First-principles data

When RbYS2 (R-3m, rhombohedral) (-0.8% biaxial strain in the (0001) plane) is calculated with DFT (PBE), the calculated E_g is 2.22 eV. In experiments on RbYS2 (R-3m), the band gap is 4.04 eV (doped, band edge in photoluminescence excitation).

We ran PET-OMAD-S (machine-learned potential) on 3C-carborundum (F-43m, cubic) (at 8 GPa) (remark: without LO-TO splitting) and found that its top zone-centre optical mode is 813 1/cm. As measured, SiC (3C (zinc blende), F-43m) at ambient pressure has a highest zone-centre phonon of 797.5 cm⁻¹ (292 K, FTIR reflectance).

We ran DFT (PBEsol) on B1 calcium sulphide (+2.4% uniaxial strain along [001]) and found that its orientationally averaged effective hole mass (harmonic average) is 0.478 m0, its Hill-averaged shear modulus G_H is 40.43 GPa, its E_Hill is 98.17 GPa, its total energy per atom referenced to zero strain is 4.763 meV/atom and its tension-positive uniaxial stress is 2.734 GPa.

When SiGeO4 (I41md, tetragonal) is calculated with HSE06+D3(BJ), the calculated E_g is 5.07 eV.